PBE predicts that OsNaO<sub>3</sub> (space group Pnma) has a length of lattice vector a of 5.420 Å, a length of lattice vector b of 7.629 Å and a lattice parameter c of 5.373 Å. Experiment gives it a = 5.383, b = 7.576, c = 5.324 Å (powder, X-ray diffraction at ambient conditions, on the paper's own axes).
r2SCAN+D3 gives full-Heusler SnHfRu<sub>2</sub> a length of lattice vector a of 6.377 Å.
RPBE gives Heusler Rh2CuSn (space group Fm-3m) a length of lattice vector a of 6.262 Å. Experimentally, it has a = 6.146 Å (Heusler).
PBE gives sodium indate (space group R-3m) a length of lattice vector a of 3.282 Å and a lattice parameter c of 16.615 Å. As measured, it has a = 3.235 Å (rhombohedral delafossite, hexagonal setting).
PBE+D3 predicts that L12 uranium trialuminide has a length of lattice vector a of 4.220 Å. Measurements on it find a = 4.287 Å (cubic).
r²SCAN predicts that α-Sn<sub>2</sub>Pd has a length of lattice vector a of 6.548 Å and a lattice parameter c of 24.597 Å. As measured, it has a = 6.491, c = 24.353 Å (diffraction).
MS2 predicts that paramelaconite (Cu<sub>4</sub>O<sub>3</sub>) has a length of lattice vector a of 5.803 Å and a lattice parameter c of 9.836 Å. Measurements on it find a = 5.837, c = 9.932 Å (paramelaconite).
revPBE+D3 gives γ-TiAl (space group P4/mmm) a length of lattice vector a of 2.763 Å and a lattice parameter c of 3.983 Å. Measurements on TiAl (tetragonal P4/mmm) find a = 2.826, c = 4.074 Å (phase in multiphase Dy-doped Ti-Al alloy, XRD Rietveld refinement).
MS2 predicts that IrS2 (space group Pnma) has a length of lattice vector a of 19.858 Å, a length of lattice vector b of 3.575 Å and a lattice parameter c of 5.637 Å. Measurements on it find a = 19.791, b = 3.567, c = 5.624 Å (diffraction, on the paper's own axes).
AM05 predicts that huebnerite manganese tungstate has a length of lattice vector a of 4.724 Å, a length of lattice vector b of 5.721 Å, a lattice parameter c of 4.968 Å and a lattice parameter β of 91.13 deg. Measurements on it find a = 4.824, b = 5.75, c = 4.99 Å (on the paper's own axes).
PBE gives gadolinium dicarbide (space group I4/mmm) a length of lattice vector a of 3.735 Å and a lattice parameter c of 6.269 Å. In the lab, it shows a = 3.718, c = 6.275 Å (α, tetragonal CaC2 type).
r²SCAN gives LaNi (space group Cmcm) a length of lattice vector a of 3.828 Å, a length of lattice vector b of 10.953 Å and a lattice parameter c of 4.344 Å. Experiment gives it a = 3.907, b = 10.81, c = 4.396 Å (on the paper's own axes).